{"formula": "monoclinic Ge8HfIr6Zr", "sg": "Cm, monoclinic", "xc": "vdW-DF2", "remark": "doubtful: it includes the strain energy of another functional's geometry", "ΔH_mix relative to ZrIr3Ge4 (Pm) and HfIr3Ge4 (Pm) [meV atom⁻¹]": 0.305}
{"formula": "tetragonal SeTa2", "sg": "P4/nmm, tetragonal", "xc": "r2SCAN+D3(BJ)", "cell length a [Å]": 3.367, "c-axis lattice parameter [Å]": 9.916, "observed": "a = 3.375, c = 9.832 Å"}